Calculated properties

* Y6SbTe3S2 (C2/m, no. 12), (010) surface, slab thickness = 18.5 Å: DFT-r2SCAN density of states within about 0.2 eV of the Fermi level 0.495 states/eV per atom
* Ti2GaC MAX phase (P63/mmc, no. 194), substitutional Mn on the Ga site (Mn(Ga)), 1 in every 8 substituted: r²SCAN+rVV10 density of states within about 0.4 eV of the Fermi level 0.425 states/eV per atom, spin polarisation near the Fermi level 4.80 %, net spin moment of the cell 3.697 μB, largest spin moment on one atom 4.137 μB
* LuBiO4 (P2/c, no. 13), (001) surface, slab thickness = 5.4 Å: HISS calculated smallest direct gap 3.589 eV
* Sc3CP (Cmcm), (110) surface, 10.0 Å film: AM05 (remark: doubtful: it includes the strain energy of another functional's geometry) surface energy 1.92 J/m²
* TlCdAsBr6 (P312, no. 149), (11-20) surface, slab thickness = 3.5 Å: DFT-PBEsol ionization energy 6.43 eV
* Hf2ZrTiN4 (P3m1, no. 156), (11-20) surface, slab thickness = 4.6 Å: PET-OMAD-S (machine-learned potential) surface energy 2.55 J/m²
* BeSb2 (C2/c, no. 15), substitutional Se on the Sb site (Se(Sb)) (site 2 of 5), 1 in every 32 substituted: DFT-r2SCAN lattice constant a 11.90 Å, lattice constant b 11.89 Å, lattice constant c 9.325 Å, mean distance from the doped site to its 2 nearest neighbours 2.310 Å, change in volume per atom -0.638 %
* Y3PSe2 (P-3m1, no. 164): r²SCAN+D3(BJ) volume 23.2 Å³ per atom
* VWAs8 (C2, no. 5): DFT-HSE06 (remark: doubtful: it includes the strain energy of another functional's geometry) energy of mixing from WAs4 and VAs4 in the C2/c structure -5.339 meV/atom
* Ga3AlSiO8 (Cm, no. 8), substitutional F on the O site (F(O)) (site 2 of 8), 1 in every 16 substituted: DFT-r2SCAN calculated widest gap near the Fermi level 3.474 eV, calculated gap between filled and empty levels 0.000 eV
* Pb5SSe3Te (Cm, no. 8), neutral Pb antisite on the Se site (Pb(Se)) (site 3 of 3), vs. pure elements, 30 atoms/cell: SevenNet-l3i5 (machine-learned potential) formation energy 2.31 eV
* ZrGe2Si3N8 (Cc), neutral Si-on-Ge antisite (site 2 of 2), 28-atom cell: DFT-HSE06 mean outward shift of the defect site's first shell of neighbours -0.086 Å, largest shift of a host atom 0.102 Å
* Y5SiSe4 (I4/m, no. 87), neutral interstitial Se (Se(i)), 30-atom simulation cell: MS-B86bl density of states within about 0.4 eV of the Fermi level 0.347 states/eV per atom
* RbMn2Cr3S8 (Cm, no. 8): SevenNet-l3i5 (machine-learned potential) shear modulus (Hill average) 24.67 GPa, Young's modulus (Hill average) 56.69 GPa, highest zone-centre vibration of the computed cell 330.8 cm⁻¹, energy of mixing from RbCr5S8 and RbMn5S8 in the C2/m structure 7.332 meV/atom, Poisson's ratio (Hill average) 0.149, longitudinal speed of sound in a polycrystal 3.963 km/s
* AlVO4 (C2/m, no. 12), substitutional Sn on the vanadium site (Sn(V)), 1 in every 6 substituted: DFT-r2SCAN (remark: doubtful) substitution energy 5.46 eV
* PbSn2Se2Te (P3m1, no. 156): DFT-r2SCAN lattice constant a 4.362 Å, lattice constant c 10.92 Å
* CaO2 (Pna21, no. 33), (100) surface, slab thickness = 10.5 Å: PBEsol+D3(BJ) (remark: doubtful: it includes the strain energy of another functional's geometry) surface energy 1.60 J/m²
* MnFe8Pt2Pd (Pm, no. 6), neutral Fe antisite on the Pt site (Fe(Pt)) (next to 11 Fe and 1 Mn), vs. pure elements, 24 atoms/cell: WC (remark: not the ground state; doubtful: it includes the strain energy of another functional's geometry) formation energy 0.84 eV
* InBr2 (Pnna, no. 52), (001) surface, slab thickness = 5.2 Å: MS1 (remark: doubtful: it includes the strain energy of another functional's geometry) surface energy 0.03 J/m²
* UIrSi3 (I4mm, no. 107), (100) surface, slab thickness = 4.1 Å: DFT-PBEsol work function 4.52 eV
* 2H-TaSe2 (P63/mmc), I substituting for Se, 1 in 16: DFT (LDA) (remark: doubtful: it includes the strain energy of another functional's geometry) substitution energy -0.30 eV
* CoSi4 (I4/mmm), Zn substituting for Co, 1 in 5: DFT-PBEsol density of states within about 0.4 eV of the Fermi level 0.357 states/eV per atom
* SnSi5C3Ge3 (Pmm2), B substituting for C (site 1 of 3), 1 in 12: DFT-r2SCAN density of states within about 0.4 eV of the Fermi level 0.096 states/eV per atom
* CaCdC2O6 (R-3, no. 148), substitutional Ag on the Ca site (Ag(Ca)), 1 in every 4 substituted: DFT (LDA) (remark: doubtful: it includes the strain energy of another functional's geometry) substitution energy 7.94 eV
* Ag2AlBSe4 (I-4, no. 82), (100) surface, slab thickness = 8.6 Å: DFT-r2SCAN calculated smallest direct gap 1.505 eV
* GaBN2 (P3m1, no. 156), (11-20) surface, slab thickness = 5.7 Å: mTASK ionization energy 5.00 eV
* monoclinic CsSnCl3 (P21/c), (001) surface, 7.7 Å film: DFT-HSE06 calculated band gap 3.70 eV; vs measured: CsSnCl3 (P21/c): optical gap = 3.33 eV (at room temperature, by UV-visible absorption spectroscopy, on a powder)
* LaYAl2 (Fm-3m, no. 225), substitutional Ni on the Al site (Ni(Al)), 1 in every 16 substituted: DFT (LDA) density of states within about 0.4 eV of the Fermi level 0.590 states/eV per atom
* BiSbS2I2 (Pmn21, no. 31): GLLB-SC hole mass (harmonic mean over directions) 0.715 m_e
* Mg6RhPt (C2/m, no. 12), neutral Pt antisite on the Mg site (Pt(Mg)) (4-fold site), vs. pure elements, 32 atoms/cell: DFT-HSE06 (remark: doubtful: it includes the strain energy of another functional's geometry) formation energy -0.66 eV
* Nb2W2Mo3 (C2/m, no. 12), (001) surface, slab thickness = 21.1 Å: DFT-HSE06 (remark: doubtful: it includes the strain energy of another functional's geometry) surface energy 3.65 J/m²
* Hf2TiSe3Te3 (P3m1, no. 156), neutral missing Se atom (v(Se)) (site 3 of 3), 36-atom simulation cell: rVV10 density of states within about 0.4 eV of the Fermi level 0.412 states/eV per atom